First-principles data

Calculations on ordered PbS₀.₂Te₀.₈ in R3̄m with AM05 yield a formation energy per atom of -0.39 eV per atom.
With DFT-r2SCAN, we obtain for Ir3Rh3Pt2Al8 in Fmm2 (Fmm2 order with 57% unlike pairs) a formation energy per atom of -1.06 eV per atom.
With rev-vdW-DF2, we obtain for PtP in R3̄m a formation energy per atom of -0.25 eV per atom.
With DFT-HSE06, we obtain for HfVW₂N₂ in Amm2 a formation energy per atom of -0.51 eV per atom.
With WC, we obtain for Nb₂MnRu₃ in P4/mmm (remark: not the ground state) a formation energy per atom of -0.14 eV per atom.
Calculations on SrSi₄O₉ in C2 with MACE-MPA-0 (machine-learned potential) yield a formation energy per atom of -2.97 eV per atom.
Calculations on Mn₅Al₆ in Immm with DFT-HSE06 (remark: doubtful) yield a formation energy per atom of -0.10 eV per atom.
Calculations on FeTeSe in P2/m with optB88-vdW (remark: doubtful: it includes the strain energy of another functional's geometry) yield a formation energy per atom of -0.24 eV per atom.
Calculations on SrPtAg₄ in P6̄m2 with DFT-PBEsol yield a formation energy per atom of -0.26 eV per atom.
With r2SCAN+SOC, we obtain for CaAgBi in P6₃/mmc a formation energy per atom of -0.58 eV per atom.
With SCAN+rVV10, we obtain for AuSn₄ in I4₁/a (remark: doubtful: it includes the strain energy of another functional's geometry) a formation energy per atom of 0.00 eV per atom. Experiment gives AuSn4 (Aea2) a formation enthalpy of -39.5 kJ/mol (solution calorimetry).
With DFT-HSE06, we obtain for YLiO₂ in P6₃/mmc a formation energy per atom of -3.01 eV per atom.
With optB88-vdW, we obtain for UCd in P4/mmm (remark: doubtful: it includes the strain energy of another functional's geometry) a formation energy per atom of 0.26 eV per atom.
With WC, we obtain for LaTaN₂O in P4mm a formation energy per atom of -2.22 eV per atom.
Calculations on Na₂PbF₂I₄ in I4/mmm with SCAN+rVV10 (remark: doubtful: it includes the strain energy of another functional's geometry) yield a formation energy per atom of -1.32 eV per atom.
Calculations on Cd₂NiO₃ in P3̄m1 with DFT (LDA) (remark: doubtful: it includes the strain energy of another functional's geometry) yield a formation energy per atom of -1.00 eV per atom.
Calculations on CsRbLiSb in P2₁/m with DFT (LDA) (remark: doubtful: it includes the strain energy of another functional's geometry) yield a formation energy per atom of -0.52 eV per atom.
With MS-PBEl, we obtain for HfPdCuIn in F4̄3m a formation energy per atom of -0.51 eV per atom.
Calculations on Bi₂SnO₅ in Cmc2₁ with DFT (LDA) (remark: doubtful: it includes the strain energy of another functional's geometry) yield a formation energy per atom of -1.58 eV per atom.
Calculations on RbAlSe₂O₈ in P3̄m1 with DFT-r2SCAN yield a formation energy per atom of -1.48 eV per atom.
With PET-OMat-S (machine-learned potential), we obtain for MnNiCu5 in Cm (remark: not the ground state) a formation energy per atom of 0.06 eV per atom.
With r2SCAN+D3(BJ), we obtain for PdGeS₄ in P2/m (remark: doubtful: it includes the strain energy of another functional's geometry) a formation energy per atom of -0.39 eV per atom.
Calculations on BaAg2AlSe4 in I222 with DFT-HSE06 (remark: doubtful: it includes the strain energy of another functional's geometry) yield a formation energy per atom of -0.97 eV per atom.
Calculations on C₆H₂I₄ in P2₁/c with DFT (LDA) (remark: doubtful: it includes the strain energy of another functional's geometry) yield a formation energy per atom of 0.11 eV per atom.